DFT results

1. Mg2ZrIn [P4/mmm]: r2SCAN atomic volume 21 Å^3/atom
2. CaBi2ZrO6 [R3], at 4.5 GPa: r2SCAN volume change -5.189 %
3. monoclinic Cs4Bi3SbN4 [Cm, #8]: r2SCAN density of states N(E) averaged over approximately EF ± 0.4 eV 0.622 states/eV per atom, highest zone-center phonon frequency of the computed cell 2040 cm^-1, ΔE_mix vs. C2/m CsBiN and C2/m CsSbN -0.947 meV atom⁻¹
4. cubic LuPdCuSn [F-43m, #216]: PET-MAD-S 1.6 (machine-learned potential) formation energy from the elements -0.6 eV per atom
5. rhombohedral MoBr6 [R-3, #148], at 2 GPa: r2SCAN calculated direct band gap 0.244 eV
6. cubic HfTaNbIr [F-43m, #216]: PBEsol electron-phonon resistivity at 300 K 19 μΩ cm
7. monoclinic Ag2HgHfSTe3 [Cm, #8]: r2SCAN directional harmonic mean hole mass ⟨1/mh*⟩⁻¹ 0.514 mₑ
8. TlScF6 [R-3], +3.6% uniaxial strain along [0001]: r2SCAN (remark: without LO-TO splitting) highest-frequency Γ mode without LO–TO splitting 573 cm^-1
9. tetragonal CoRuAg [I4mm, #107]: r2SCAN density of states N(E) averaged over approximately EF ± 0.2 eV 0.950 states/eV per atom, Fermi-surface average of vF 3.551 10⁵ m/s, spin polarization P close to the Fermi level 9.07 %, maximum local spin moment 1.830 μ_B
10. tetragonal LaNi2P2 [I4/mmm, #139], at 6 GPa: r2SCAN a-axis length 3.953 Å, cell parameter along the c axis 9.442 Å, density ρ 7.165 g/cm3, average nearest-neighbour interatomic distance 2.431 Å, average distance from the Ni site to its 4 nearest neighbors 2.274 Å; vs observed: LaNi2P2 (I4/mmm) at ambient pressure: a = 4.007, c = 9.632 Å (295 K, X-ray diffraction)
11. monoclinic TaWZr2C4 [P2/m, #10]: optB88-vdW density of states N(E) averaged over approximately EF ± 0.2 eV 0.314 states/eV per atom
12. rhombohedral LaAuGa2 [R-3m, #166]: HSE06 (remark: without LO-TO splitting) highest-frequency Γ mode without LO–TO splitting 180 cm^-1